Calculated properties

We ran hybrid DFT (HSE06) on CaCdOS in P6₃mc, hexagonal (uniaxially strained by +1% along [0001]) and found that its volume is 19.8 Å³/atom.

When paramelaconite (Cu₄O₃) ((110)-plane biaxial strain: -0.8%) is calculated with DFT (r2SCAN), the volume is 11.8 Å³/atom. When unstrained Cu4O3 (I41/amd) is measured, the volume is 12.09 Å³/atom (diffraction).

We ran DFT (r2SCAN) on UAuAs₂ in P4/nmm, tetragonal and found that its volume is 20.5 Å³/atom.

We ran WC on MgCdCu₃Sn in P6₃mc, hexagonal and found that its volume is 15.9 Å³/atom.

We ran DFT (PBEsol) on KRb₃I₄ in Cmmm, orthorhombic and found that its volume is 47.2 Å³/atom.

When WCoNi₂Ge₂ in P4mm, tetragonal is calculated with PET-OMat-S (machine-learned potential), the volume is 13.3 Å³/atom.

We ran MACE-MPA-0 (machine-learned potential) on Mn₂Fe₃Pt₃ in R3m, rhombohedral (pressure: 3 GPa) and found that its volume is 13.5 Å³/atom.

We ran vdW-DF3-opt2 on lithium thiogallate in I4̄2d, tetragonal and found that its volume is 19.9 Å³/atom. When LiGaS2 (Pna21) is measured, the volume is 20.01 Å³/atom (diffraction).

When Ag₃Pd₂Sn in C2, monoclinic (pressure: 10 GPa) is calculated with DFT (PBEsol), the volume is 15.6 Å³/atom.

When C₃H₆Cl₆Si₃ in P1̄, triclinic (pressure: 1 GPa) is calculated with r2SCAN+D3(BJ)-ATM, the volume is 15.5 Å³/atom. Experimentally, C3H6Cl6Si3 (P-1) at ambient pressure has a volume of 17.37 Å³/atom (293 K, diffraction).

When Sr₂TaNO₃ in Immm, orthorhombic (pressure: 4 GPa) is calculated with PET-MAD-S 1.6 (machine-learned potential), the volume is 14.3 Å³/atom.

We ran DFT (r2SCAN) on Mg₂Zn₅O₇ in Imm2, orthorhombic (Imm2 configuration, 29% heteroatomic pairs) and found that its volume is 11.8 Å³/atom.

We ran DFT (LDA) on NaBeAs in P6₃/mmc, hexagonal ((101̄0)-plane biaxial strain: -2%) and found that its volume is 17.1 Å³/atom. When unstrained NaBeAs (P63/mmc) is measured, the volume is 18.85 Å³/atom (diffraction).

When CuIn₂PtO₆ in R3, rhombohedral is calculated with DFT (PBEsol), the volume is 11.6 Å³/atom.

When Ta₅Pd₂ in I4/mmm, tetragonal (uniaxially strained by +3.6% along [100]) is calculated with DFT (PBEsol), the volume is 16.9 Å³/atom.

We ran hybrid DFT (HSE06) on strontium titanate in R3̄c, rhombohedral and found that its volume is 11.8 Å³/atom. Measurements on SrTiO3 (Pm-3m) find a volume of 11.85 Å³/atom (diffraction).

When Ba3Sr3Ir3Al2Ga in Cm (+0.8% uniaxial strain along [010]) is calculated with DFT (PBEsol), the volume is 33.6 Å³/atom.

When PtAgCuAl in Pmmm, orthorhombic is calculated with EAM (force field) (remark: doubtful: it relaxed to a cell whose proportions differ from the given one's by over 8%), the volume is 14.6 Å³/atom.

When Ni8AgSn3 in P-6m2 is calculated with PET-OMat-S (machine-learned potential), the volume is 13.8 Å³/atom.

When AtIBr₂ in Cmc2₁, orthorhombic is calculated with rVV10, the volume is 39.3 Å³/atom.

We ran DFT (PBEsol) on Ba₃Sc₂Bi₄ in C2/m, monoclinic and found that its volume is 37.5 Å³/atom.

We ran PET-OMat-S (machine-learned potential) on Sn₃Cd₄S₃Se₄ in R3m, rhombohedral and found that its volume is 24.2 Å³/atom.

When Zr₃TaPt₄Pd₈ in I4/mmm, tetragonal is calculated with DFT (PBEsol), the volume is 15.6 Å³/atom.

When MgLa3O in Pm-3m (-1% uniaxial strain along [001]) is calculated with MACE-MPA-0 (machine-learned potential), the volume is 26.4 Å³/atom.

We ran r2SCAN+D3(BJ) on CH₇P₇O₄ in Pc, monoclinic and found that its volume is 14.4 Å³/atom.

We ran AM05 on PbSrBiSbO₆ in F4̄3m, cubic and found that its volume is 15.3 Å³/atom.

We ran DFT (r2SCAN) on FeRhO₄ in Imm2, orthorhombic (remark: doubtful) and found that its volume is 9.6 Å³/atom.

When Ta₂Mo₂S₇Te in P3m1, trigonal (uniaxially strained by +1% along [11̄00]) is calculated with rev-vdW-DF2, the volume is 19.7 Å³/atom.

We ran DFT (PBEsol) on Ni₅Cu₃ in Cmmm, orthorhombic and found that its volume is 10.7 Å³/atom.

When open-framework silicon (Si24) in Cmcm, orthorhombic (uniaxially strained by -0.8% along [001]) is calculated with GFN1-xTB (tight binding), the volume is 23.6 Å³/atom. In experiments on unstrained Si (Fd-3m), the volume is 20.02 Å³/atom (300 K, diffraction).

When tantalum pentoxide in C2/m, monoclinic (uniaxially strained by -2.4% along [100]) is calculated with DFT (PBEsol), the volume is 17.5 Å³/atom. Measurements on unstrained Ta2O5 (Pmmm) find a volume of 12.73 Å³/atom (diffraction).

We ran DFT (PBEsol) on Co₇Rh in Imm2, orthorhombic and found that its volume is 10.9 Å³/atom.